Simulation summary

Calculations on SrCaAl2Si2N6 [#1] (for T = 600 K) with r2SCAN meta-GGA yield a lattice thermal conductivity κL in the a direction of 6.2 W m⁻¹ K⁻¹, a b-direction phonon thermal conductivity kph of 6.7 W m⁻¹ K⁻¹ and a κL along c of 6.2 W m⁻¹ K⁻¹.
Calculations on La3CdAlS7 [#173] (for T = 600 K) with r2SCAN meta-GGA yield a lattice thermal conductivity κL of 0.95 W m⁻¹ K⁻¹, a κL (isotopically pure) of 0.95 W m⁻¹ K⁻¹, a lattice thermal conductivity κL for 100 nm grains of 0.80 W m⁻¹ K⁻¹, a lattice heat diffusivity of 0.55 mm²/s, a ρc_v of 1.72 MJ/(m³ K) and a heat-capacity-weighted anharmonic phonon linewidth as a percentage of frequency of 6.0.
With r2SCAN meta-GGA, we obtain for Ba3Ru2O9 [#167] (for T = 600 K) a lattice thermal conductivity κL of 1.1 W m⁻¹ K⁻¹, a κL (isotopically pure) of 1.1 W m⁻¹ K⁻¹, a lattice thermal conductivity κL for 100 nm grains of 0.96 W m⁻¹ K⁻¹, a lattice heat diffusivity of 0.40 mm²/s, a ρc_v of 2.72 MJ/(m³ K) and a heat-capacity-weighted anharmonic phonon linewidth as a percentage of frequency of 7.3.
With r2SCAN meta-GGA, we obtain for Ra2MgMoO6 [#225] (for T = 300 K) a lattice thermal conductivity κL of 5.6 W m⁻¹ K⁻¹, a κL (isotopically pure) of 5.6 W m⁻¹ K⁻¹, a lattice thermal conductivity κL for 100 nm grains of 3.6 W m⁻¹ K⁻¹, a lattice heat diffusivity of 2.3 mm²/s, a ρc_v of 2.41 MJ/(m³ K) and a heat-capacity-weighted anharmonic phonon linewidth as a percentage of frequency of 2.4.
With r2SCAN meta-GGA, we obtain for FeAs4 [#12] (for T = 600 K) a lattice thermal conductivity κL in the a direction of 12 W m⁻¹ K⁻¹, a b-direction phonon thermal conductivity kph of 13 W m⁻¹ K⁻¹ and a κL along c of 9.6 W m⁻¹ K⁻¹.
With r2SCAN meta-GGA, we obtain for ZnMn3Cr8S16 [#160] (for T = 300 K) a lattice thermal conductivity κL in the a direction of 15 W m⁻¹ K⁻¹, a b-direction phonon thermal conductivity kph of 15 W m⁻¹ K⁻¹ and a κL along c of 16 W m⁻¹ K⁻¹.
With r2SCAN meta-GGA, we obtain for Mn2AlCr3Se8 [#166] (for T = 600 K) a lattice thermal conductivity κL in the a direction of 4.7 W m⁻¹ K⁻¹, a b-direction phonon thermal conductivity kph of 4.7 W m⁻¹ K⁻¹ and a κL along c of 4.4 W m⁻¹ K⁻¹.
Calculations on Mg6TiO8 [#225] (for T = 600 K) with r2SCAN meta-GGA yield a lattice thermal conductivity κL of 6.1 W m⁻¹ K⁻¹, a κL (isotopically pure) of 6.2 W m⁻¹ K⁻¹, a lattice thermal conductivity κL for 100 nm grains of 4.9 W m⁻¹ K⁻¹, a lattice heat diffusivity of 1.6 mm²/s, a ρc_v of 3.83 MJ/(m³ K) and a heat-capacity-weighted anharmonic phonon linewidth as a percentage of frequency of 3.5.
With r2SCAN+rVV10, we obtain for ordered SnTe0.5Se1.5 [#6] (for T = 300 K) a lattice thermal conductivity κL of 4.2 W m⁻¹ K⁻¹, a κL (isotopically pure) of 4.2 W m⁻¹ K⁻¹, a lattice thermal conductivity κL for 100 nm grains of 2.9 W m⁻¹ K⁻¹, a lattice heat diffusivity of 2.9 mm²/s, a ρc_v of 1.43 MJ/(m³ K) and a heat-capacity-weighted anharmonic phonon linewidth as a percentage of frequency of 2.0.
Calculations on Mg3VO4 [P2/c] (at 600 K) with r2SCAN+U yield a lattice thermal conductivity κL of 11 W m⁻¹ K⁻¹, a κL (isotopically pure) of 11 W m⁻¹ K⁻¹, a lattice thermal conductivity κL for 100 nm grains of 7.9 W m⁻¹ K⁻¹, a lattice heat diffusivity of 2.6 mm²/s, a ρc_v of 4.04 MJ/(m³ K) and a heat-capacity-weighted anharmonic phonon linewidth as a percentage of frequency of 1.8.
With r2SCAN+U, we obtain for Y2MnF8 [#12] (for T = 300 K) a lattice thermal conductivity κL of 2.8 W m⁻¹ K⁻¹, a κL (isotopically pure) of 2.8 W m⁻¹ K⁻¹, a lattice thermal conductivity κL for 100 nm grains of 2.5 W m⁻¹ K⁻¹, a lattice heat diffusivity of 0.94 mm²/s, a ρc_v of 3.02 MJ/(m³ K) and a heat-capacity-weighted anharmonic phonon linewidth as a percentage of frequency of 5.2.
Calculations on Y3ScS6 [R-3] (at 300 K) with r2SCAN meta-GGA yield a lattice thermal conductivity κL in the a direction of 5.4 W m⁻¹ K⁻¹, a b-direction phonon thermal conductivity kph of 5.4 W m⁻¹ K⁻¹ and a κL along c of 4.5 W m⁻¹ K⁻¹.
With r2SCAN+U, we obtain for Sr2CoO2Cl2 [#139] (for T = 600 K) a lattice thermal conductivity κL of 1.9 W m⁻¹ K⁻¹, a κL (isotopically pure) of 2.0 W m⁻¹ K⁻¹, a lattice thermal conductivity κL for 100 nm grains of 1.7 W m⁻¹ K⁻¹, a lattice heat diffusivity of 0.87 mm²/s, a ρc_v of 2.25 MJ/(m³ K) and a heat-capacity-weighted anharmonic phonon linewidth as a percentage of frequency of 7.2.
With r2SCAN+rVV10, we obtain for Ba3LaScS6 [#167] (for T = 600 K) a lattice thermal conductivity κL of 1.1 W m⁻¹ K⁻¹, a κL (isotopically pure) of 1.1 W m⁻¹ K⁻¹, a lattice thermal conductivity κL for 100 nm grains of 0.92 W m⁻¹ K⁻¹, a lattice heat diffusivity of 0.75 mm²/s, a ρc_v of 1.50 MJ/(m³ K) and a heat-capacity-weighted anharmonic phonon linewidth as a percentage of frequency of 4.8.
Calculations on K2Li14Pb3O14 [#71] (for T = 300 K) with r2SCAN meta-GGA yield a lattice thermal conductivity κL in the a direction of 2.2 W m⁻¹ K⁻¹, a b-direction phonon thermal conductivity kph of 1.9 W m⁻¹ K⁻¹ and a κL along c of 2.2 W m⁻¹ K⁻¹.
Calculations on SrY2Si3O10 [#2] (for T = 300 K) with r2SCAN meta-GGA yield a lattice thermal conductivity κL of 3.1 W m⁻¹ K⁻¹, a κL (isotopically pure) of 3.1 W m⁻¹ K⁻¹, a lattice thermal conductivity κL for 100 nm grains of 2.4 W m⁻¹ K⁻¹, a lattice heat diffusivity of 1.4 mm²/s, a ρc_v of 2.22 MJ/(m³ K) and a heat-capacity-weighted anharmonic phonon linewidth as a percentage of frequency of 1.9.
With r2SCAN meta-GGA, we obtain for ordered BeTe0.5S0.5 [#122] (for T = 600 K) a lattice thermal conductivity κL in the a direction of 13 W m⁻¹ K⁻¹, a b-direction phonon thermal conductivity kph of 13 W m⁻¹ K⁻¹ and a κL along c of 15 W m⁻¹ K⁻¹.
Calculations on ordered Ga0.75Al0.25N [#215] (for T = 600 K) with r2SCAN meta-GGA yield a lattice thermal conductivity κL of 51 W m⁻¹ K⁻¹, a κL (isotopically pure) of 53 W m⁻¹ K⁻¹, a lattice thermal conductivity κL for 100 nm grains of 23 W m⁻¹ K⁻¹, a lattice heat diffusivity of 15 mm²/s, a ρc_v of 3.32 MJ/(m³ K) and a heat-capacity-weighted anharmonic phonon linewidth as a percentage of frequency of 0.85.
Calculations on K2YbMgBi2 [P-4m2] (at 300 K) with r2SCAN+rVV10 yield a lattice thermal conductivity κL in the a direction of 1.9 W m⁻¹ K⁻¹, a b-direction phonon thermal conductivity kph of 1.9 W m⁻¹ K⁻¹ and a κL along c of 0.94 W m⁻¹ K⁻¹.
With r2SCAN+U, we obtain for FeAlO(PO4) [#14] (for T = 600 K) a lattice thermal conductivity κL in the a direction of 3.0 W m⁻¹ K⁻¹, a b-direction phonon thermal conductivity kph of 3.4 W m⁻¹ K⁻¹ and a κL along c of 3.2 W m⁻¹ K⁻¹.
Calculations on Sr2SnSe3F2 [#62] (for T = 300 K) with r2SCAN meta-GGA yield a lattice thermal conductivity κL in the a direction of 1.2 W m⁻¹ K⁻¹, a b-direction phonon thermal conductivity kph of 0.82 W m⁻¹ K⁻¹ and a κL along c of 0.97 W m⁻¹ K⁻¹.
Calculations on Bi2Se3 [#11] (for T = 300 K) with r2SCAN+rVV10 yield a lattice thermal conductivity κL in the a direction of 0.82 W m⁻¹ K⁻¹, a b-direction phonon thermal conductivity kph of 2.2 W m⁻¹ K⁻¹ and a κL along c of 1.2 W m⁻¹ K⁻¹. Experimentally, Bi2Se3 (R-3m) has a thermal conductivity of 1.74 W/(m K) (in the basal plane, 300 K, less the electrons' part, lattice part) and a thermal conductivity of 2.4 W/(m K) (298 K).
Calculations on CeScS3 [#62] (for T = 600 K) with r2SCAN meta-GGA yield a lattice thermal conductivity κL of 1.2 W m⁻¹ K⁻¹, a κL (isotopically pure) of 1.2 W m⁻¹ K⁻¹, a lattice thermal conductivity κL for 100 nm grains of 1.1 W m⁻¹ K⁻¹, a lattice heat diffusivity of 0.67 mm²/s, a ρc_v of 1.80 MJ/(m³ K) and a heat-capacity-weighted anharmonic phonon linewidth as a percentage of frequency of 4.9.
Calculations on Sr2NiRhO6 [I4/m] (at 300 K) with r2SCAN+U yield a lattice thermal conductivity κL of 2.2 W m⁻¹ K⁻¹, a κL (isotopically pure) of 2.2 W m⁻¹ K⁻¹, a lattice thermal conductivity κL for 100 nm grains of 2.1 W m⁻¹ K⁻¹, a lattice heat diffusivity of 0.79 mm²/s, a ρc_v of 2.82 MJ/(m³ K) and a heat-capacity-weighted anharmonic phonon linewidth as a percentage of frequency of 4.5.